Simulation summary

In the lab, CsDyCdSe3 (Cmcm) shows a band gap of 2.51 eV (single crystal, (001) face). Within LC-ωPBE, CsDyCdSe3 (cesium dysprosium cadmium selenide) (No. 63) (on the r2SCAN+rVV10 structure) (remark: 4f levels left out) is found to have a calculated direct gap Eg^dir of 7.75 eV.
Experimentally, Rb3Sb2Br9 (P-3m1) has an optical gap of 2.48 eV. Within G₀W₀@PBE, Rb3Sb2Br9 (No. 164) (on the r2SCAN+rVV10 structure) is found to have a calculated direct gap Eg^dir of 3.00 eV.
In the lab, TlBr (Pm-3m) shows a smallest direct gap of 3.02 eV. Within HSE06, CsCl-type TlBr (Pm-3m) (on the r2SCAN+rVV10 structure) is found to have a calculated direct gap Eg^dir of 2.46 eV.
Ba2ZnV2O8 (barium zinc vanadium oxide) (No. 14) was studied in r²SCAN+D3, where its calculated direct gap Eg^dir equals 3.93 eV.
Experiment gives As2S3 (phase not stated) a smallest direct gap of 2.9 eV (single crystal, 10 K, strong direct-transition edge, optical absorption). Within an optimally tuned hybrid with spin-orbit coupling, orpiment (diarsenic trisulfide) (No. 14) (on the r2SCAN+rVV10 structure) is found to have a calculated direct gap Eg^dir of 3.19 eV.
In experiments on MgMoO4 (C2/m), the band gap is 4.97 eV (single crystal, optical absorption edge). wolframite-type MgMoO4 (P2/c) was studied in r²SCAN0, where its calculated direct gap Eg^dir equals 5.16 eV.
Within r²SCAN0, IrSb3 (iridium triantimonide) (No. 204) is found to have a calculated direct gap Eg^dir of 1.51 eV.
Experimentally, Zn3In2S6 (P3m1) has a band gap of 2.8 eV (optical absorption). Within LC-ωPBE, Zn3In2S6 (P3m1) (on the r2SCAN+rVV10 structure) is found to have a calculated direct gap Eg^dir of 5.09 eV.
Within r²SCANh, tetragonal scheelite bismuth orthovanadate (on the r2SCAN structure) is found to have a calculated direct gap Eg^dir of 3.20 eV.
Within r²SCAN+rVV10, ZrSiO4 (zirconium orthosilicate) (No. 141) is found to have a calculated direct gap Eg^dir of 5.51 eV.
When Ti3O5(OH)2 (layered trititanate, C2/m) is measured, the band gap is 3.65 eV (nanostructure, UV-vis diffuse reflectance). Within HSE06, Ti3O5(OH)2 (trititanic acid) (No. 12) is found to have a calculated direct gap Eg^dir of 4.96 eV.
Experiment gives Ba3Zr2S7 (P42/mnm) a band gap of 1.28 eV (single crystal, 295 K, photoluminescence peak). Within r²SCANh, Ba3Zr2S7 (P42/mnm) is found to have a calculated direct gap Eg^dir of 1.73 eV.
Experimentally, BiSeI (Pnma) has a smallest direct gap of 1.39 eV (film, room-temperature photoluminescence peak). Within DD-RSH-CAM with spin-orbit coupling, BiSeI (Pnma) (on the r2SCAN+rVV10 structure) is found to have a calculated direct gap Eg^dir of 1.63 eV.
In the lab, BeTe (F-43m) shows a smallest direct gap of 4.1 eV (zinc blende, 300 K, optical reflection). B3 beryllium telluride was studied in PBE0, where its calculated direct gap Eg^dir equals 5.15 eV.
Within revPBE, CsVO3 (caesium metavanadate) (No. 57) (remark: it relaxed far from the starting structure) is found to have a calculated direct gap Eg^dir of 3.11 eV.
As measured, In6S7 (P21/m) has a band gap of 0.93 eV (optical band-edge spectroscopy). Within r²SCANh, In6S7 (hexaindium heptasulfide) (No. 11) (on the r2SCAN structure) is found to have a calculated direct gap Eg^dir of 0.89 eV.
As measured, AuTeI (P21/c) has an optical gap of 0.9 eV (approximate value, spectral reflectance). AuTeI (No. 14) was studied in RPBE (remark: it relaxed far from the starting structure), where its calculated direct gap Eg^dir equals 1.17 eV.
Measurements on Ba5(BO3)3F (Pnma) find an optical gap of 5.42 eV (orthorhombic, Sr5(BO3)3F type, single crystal, 80 K, optical absorption). Ba5(BO3)3F (No. 62) (on the r2SCAN structure) was studied in an optimally tuned hybrid with spin-orbit coupling, where its calculated direct gap Eg^dir equals 7.13 eV.
As measured, Nb3Se5Cl7 (P21/m) has a band gap of 1.49 eV (monoclinic, 300 K). Nb3Se5Cl7 (No. 11) (on the r2SCAN+rVV10 structure) was studied in G₀W₀@HSE06, where its calculated direct gap Eg^dir equals 2.58 eV.
Experimentally, SrCu2O2 (I41/amd) has an optical gap of 3.34 eV (at an unstated temperature, by spectroscopic ellipsometry, on a polycrystal). Within CAM-B3LYP, SrCu2O2 (I41/amd) (on the r2SCAN structure) is found to have a calculated direct gap Eg^dir of 6.14 eV.
As measured, Cs3Sb2Cl9 (orthorhombic beta phase, Pnma) has an optical gap of 2.86 eV (UV-vis absorption). alpha-cesium antimony chloride (No. 150) (on the r2SCAN+rVV10 structure) was studied in HSE06 with spin-orbit coupling, where its calculated direct gap Eg^dir equals 2.80 eV.
In experiments on Tl6SeI4 (P4/mnc), the band gap is 1.86 eV (tetragonal, direct). Within PBEsol-1/2, Tl6SeI4 (thallium selenoiodide) (No. 128) (on the r2SCAN+rVV10 structure) is found to have a calculated direct gap Eg^dir of 2.61 eV.
Within BEEF-vdW, δ-aluminum oxide hydroxide (No. 31) is found to have a calculated direct gap Eg^dir of 5.71 eV.
Within HISS, La2ZrS5 (lanthanum zirconium sulfide) (No. 62) (on the r2SCAN structure) is found to have a calculated direct gap Eg^dir of 2.23 eV.
Within AM05, Ba2BiInSe5 (barium bismuth indium selenide) (No. 36) is found to have a calculated direct gap Eg^dir of 1.27 eV.
Within HSE06, vacancy-ordered double perovskite rubidium hexabromotellurate is found to have a calculated direct gap Eg^dir of 2.92 eV.
In the lab, Sb2S3 (Pnma) shows a smallest direct gap of 1.72 eV (single crystal, direct, optical absorption). Within CAM-B3LYP, stibnite (antimony(III) sulfide) (on the r2SCAN+rVV10 structure) is found to have a calculated direct gap Eg^dir of 4.31 eV.
Measurements on BaPd(IO3)4 (P1) find a band gap of 1.97 eV (UV-vis diffuse reflectance). BaPd(IO3)4 (No. 1) (on the r2SCAN structure) was studied in HSE06, where its calculated direct gap Eg^dir equals 3.92 eV.
Within r²SCAN+rVV10, corrected for spin-orbit coupling, monoclinic KLuW is found to have a calculated direct gap Eg^dir of 3.91 eV.
Experimentally, Na2Ti3O7 (P21/m) has an optical gap of 3.7 eV (pristine, undoped, UV-vis diffuse reflectance). Within HSE06+D3, Na2Ti3O7 (sodium trititanate) (No. 11) is found to have a calculated direct gap Eg^dir of 4.98 eV.
In experiments on GdAlO3 (Pnma), the optical gap is 7.08 eV (host exciton energy). GdAlO3 perovskite (Pnma) was studied in PBE0, where its calculated direct gap Eg^dir equals 7.67 eV.
α-BaZn2As2 (No. 62) was studied in HSE06, where its calculated direct gap Eg^dir equals 0.82 eV.